We ran DFT (LDA) on monoclinic Co<sub>2</sub>Sb<sub>2</sub>PS in Pm, #6 and found that its average volume per atom is 16.1 A^3/atom.

We ran PET-OMat-S (machine-learned potential) on tetragonal In<sub>4</sub>Ga<sub>2</sub>Sb<sub>3</sub>As<sub>3</sub> in P-4m2, #115 (m/n superlattice, m = 1, n = 1) and found that its average volume per atom is 30.9 A^3/atom.

When monoclinic CoPdNi<sub>2</sub> in P2/m, #10 is calculated with PET-OMat-S (machine-learned potential), the average volume per atom is 12.1 A^3/atom.

We ran PET-OMat-S (machine-learned potential) on trigonal AlGaN<sub>2</sub> in P3m1, #156 (m/n superlattice, m = 4, n = 4) and found that its average volume per atom is 11.2 A^3/atom.

When tetragonal Mg<sub>2</sub>SeS in P4/nmm, #129 (m/n superlattice, m = 4, n = 4) is calculated with DFT-PBEsol, the average volume per atom is 18.8 A^3/atom.

When calcite-type FeCO<sub>3</sub> is calculated with CHGNet 0.3.0 (machine-learned potential), the average volume per atom is 10.2 A^3/atom. Experimentally, it has a volume of 9.76 Å³/atom (diffraction).

We ran DFT (LDA) on tetragonal Ag<sub>2</sub>CuAl in P4/mmm, #123 and found that its average volume per atom is 14.3 A^3/atom.

We ran DFT-PBEsol on orthorhombic CsAgO in Cmcm, #63 and found that its average volume per atom is 29.2 A^3/atom. When CsAgO (I4/m) is measured, the volume is 27.01 Å³/atom (diffraction).

When tetragonal Fe<sub>2</sub>Co<sub>2</sub>NiPt in P4mm, #99 (m/n superlattice, m = 2, n = 2) is calculated with MACE-MPA-0 (machine-learned potential), the average volume per atom is 12.3 A^3/atom.

When hexagonal YNbN<sub>2</sub>S in P-6m2, #187 is calculated with PET-MAD-S 1.6 (machine-learned potential), the average volume per atom is 14.9 A^3/atom.

When triclinic Pd<sub>2</sub>SnPtTe<sub>4</sub> in P-1, #2 (m/n superlattice, m = 2, n = 2) is calculated with PET-OMAD-S (machine-learned potential), the average volume per atom is 23.9 A^3/atom.

When WMoN2 in P63/mmc is calculated with MACE-MPA-0 (machine-learned potential), the average volume per atom is 9.9 A^3/atom.

When hexagonal Ta<sub>2</sub>CN in P-6m2, #187 (m/n superlattice, m = 4, n = 4) is calculated with DFT-PBE, the average volume per atom is 11.3 A^3/atom.

We ran PET-OMAD-S (machine-learned potential) on tetragonal TaAg in P4/nmm, #129 and found that its average volume per atom is 17.2 A^3/atom.

When WMoP2As2 in Cm is calculated with DFT-PBEsol, the average volume per atom is 15.6 A^3/atom.

We ran DFT-PBEsol on tetragonal MgSc<sub>2</sub>O<sub>4</sub> in I4/mmm, #139 and found that its average volume per atom is 10.7 A^3/atom.

When orthorhombic Li<sub>4</sub>Hf<sub>2</sub>TaV in Pmm2, #25 (m/n superlattice, m = 1, n = 1) is calculated with DFT-PBEsol, the average volume per atom is 17.7 A^3/atom.

We ran SevenNet-0 (machine-learned potential) on Cd2ZnSeSTe in Pmm2 (1 + 1 superlattice) and found that its average volume per atom is 28.4 A^3/atom.

When Zn4TeSSe2 in P3m1, trigonal (1:1 superlattice) is calculated with PET-MAD-S 1.6 (machine-learned potential), the average volume per atom is 23.4 A^3/atom.

We ran DFT-PBE on trigonal ZnCdHg<sub>4</sub>S<sub>2</sub>Te<sub>4</sub> in P3m1, #156 (m/n superlattice, m = 2, n = 2) and found that its average volume per atom is 32.0 A^3/atom.

When hexagonal LuSc in P-6m2, #187 is calculated with DFT-PBEsol (remark: doubtful), the average volume per atom is 25.8 A^3/atom.

When orthorhombic Al<sub>2</sub>Ga<sub>2</sub>P<sub>3</sub>N in Amm2, #38 (m/n superlattice, m = 1, n = 1) is calculated with DFT (LDA), the average volume per atom is 17.3 A^3/atom.

We ran DFT-PBEsol on Co2Pt3Ni3 in Pmmm and found that its average volume per atom is 12.3 A^3/atom.

We ran DFT-PBEsol on trigonal IrPt in P-3m1, #164 (m/n superlattice, m = 3, n = 3) and found that its average volume per atom is 14.5 A^3/atom.

We ran DFT-PBEsol on tetragonal Cs<sub>2</sub>IBr in P4/mmm, #123 (m/n superlattice, m = 1, n = 1) and found that its average volume per atom is 42.4 A^3/atom.

We ran SevenNet-l3i5 (machine-learned potential) on tetragonal TaNbO<sub>4</sub>F<sub>2</sub> in P4/mmm, #123 (m/n superlattice, m = 1, n = 1) and found that its average volume per atom is 15.7 A^3/atom.

We ran DFT-PBE on ScVAlAs in Pm and found that its average volume per atom is 16.9 A^3/atom.

We ran rigid-ion Morse (force field) on rhombohedral Zn<sub>2</sub>SnSiO<sub>6</sub> in R3, #146 and found that its average volume per atom is 9.9 A^3/atom.

We ran DFT-PBE on NiAuMgZn in P4/mmm (1 + 1 superlattice) and found that its average volume per atom is 15.2 A^3/atom.

When trigonal HfTiSi<sub>2</sub>C<sub>4</sub> in P3m1, #156 (m/n superlattice, m = 1, n = 1) is calculated with DFT-PBEsol, the average volume per atom is 12.3 A^3/atom.

When orthorhombic FePt<sub>2</sub>Ni in Pmmm, #47 is calculated with EAM (force field), the average volume per atom is 12.7 A^3/atom.

We ran MACE-MPA-0 (machine-learned potential) on monoclinic HfZr<sub>2</sub>MoC<sub>2</sub>N<sub>2</sub> in Pm, #6 (m/n superlattice, m = 2, n = 2) and found that its average volume per atom is 12.3 A^3/atom.